With rVV10, we obtain for orthorhombic ordered Sn0.25Si0.75O2 in Cmmm (in the unit cell of GeSi3O8) a calculated band gap Eg of 3.85 eV.
Calculations on tetragonal NaRbS in P4/nmm ([001] axis strained uniaxially by +0.5%) with PBEsol yield a lowest optical phonon frequency at Γ (imaginary shown as negative) of 65.27 cm^-1, a direction-averaged lattice contribution to the thermal conductivity at room temperature of 1.493 W/(m K), a 300 K lattice thermal conductivity (LTC) transverse to the c axis of 1.618 W/(m K), a κL along the c axis at room temperature of 1.242 W/(m K) and an orientation-averaged phonon thermal conductivity at room temperature for isotopically pure material of 1.496 W/(m K).
Calculations on Ga2SeTe2 in R-3m with LDA yield a D(E) averaged from about 0.2 eV below to about 0.2 eV above EF of 0.415 states/eV per atom.
With LDA, we obtain for monoclinic CdCa2I6 in C2/m a calculated band gap Eg of 2.20 eV.
With MACE-MPA-0 (machine-learned potential), we obtain for rhombohedral Hg3BeTeS3 in R3m ([1-100] axis strained uniaxially by -0.8%) a strain energy per atom of 0.227 meV per atom and a uniaxial stress σ (positive in tension) of -0.353 GPa.
With HSE06, we obtain for tetragonal AgLi2SbS4 in I-42m (remark: doubtful) an orientationally averaged effective hole mass (harmonic average) of 1.889 m₀.
With GFN1-xTB (tight binding), we obtain for orthorhombic SiC in Cmmm (at 4 GPa) an average volume per atom of 14.8 Å3/atom. When SiC (R3m) at ambient pressure is measured, the volume is 10.33 Å³/atom (diffraction).
With PBEsol, we obtain for trigonal Th2NAsO in P3m1 an average volume per atom of 19.4 Å3/atom.
Calculations on tetragonal ordered Mg0.5Cd0.5 in P4/mmm with HSE03+SOC (remark: doubtful: it relaxed to a cell whose proportions differ from the given one's by over 8%) yield a calculated band gap Eg of 0.00 eV.
With mTASK, we obtain for rhombohedral NiSrF6 in R-3m (ε_biax = -3% in the (11-20) plane) a calculated direct gap Eg,dir of 2.530 eV.
Calculations on rhombohedral Mg2Hf3 in R-3m with PBEsol yield an incompressibility of 84 GPa.
With PET-OMAD-S (machine-learned potential), we obtain for orthorhombic ordered In0.25Al0.75P0.5As0.5 in Cmm2 an E_f of -0.41 eV/atom.